## LiBeAs in R-3m, #166
r²SCAN results
average volume per atom: 15 Å^3/atom
lab value: LiBeAs (P4/nmm): volume 14.57 Å³/atom (diffraction)